DFT results

Compound & Space group & Case & Theory & Remark & Result & observed \\
\hline
marcasite-type iron diselenide & - & +1.5% [001] uniaxial strain & PBE & doubtful & computed smallest direct gap 0.885 eV & - \\
BN & Fm-3m & - & MS2 & - & volume 5.3 Å³/atom & BN (F-43m): volume = 5.91 Å³/atom (diffraction) \\
Ge7Si5 & P3m1 & -3% biaxial strain in the (10-10) plane & PBE & - & energy relative to the unstrained cell 22.62 meV/atom; mean in-plane stress, positive in tension -5.596 GPa & - \\
hexagonal niobium titanium sulfide NbTiS4 & P-6m2, #187 & sheared by +1.12% between the [11-20] and [1-100] axes & r2SCAN+D3(BJ) & - & density of states within about 0.2 eV of the Fermi level 0.473 states/eV per atom; energy relative to the unstrained cell 0.446 meV/atom; shear stress 0.654 GPa & - \\
rhombohedral gallium aluminum oxide GaAl3O6 & R3, #146 & biaxially strained by +1.5% in the (0001) plane & LDA & without LO-TO splitting & top optical phonon 715 cm-1 & - \\
rhombohedral PbSnSTe & R3m, #160 & - & PBE & - & lattice constant a 4.388 Å; lattice constant c 21.57 Å; density 6.725 g/cm³; mean distance to the nearest neighbour 3.023 Å & - \\
rhombohedral Ag (metallic silver) & R-3m, #166 & - & WC & - & density of states within about 0.2 eV of the Fermi level 0.278 states/eV per atom; mean Fermi velocity 12.92 10⁵ m/s & - \\
orthorhombic Sn-Pb compound SnPb7 & Pmm2, #25 & - & LDA & - & computed band gap 0.00 eV & - \\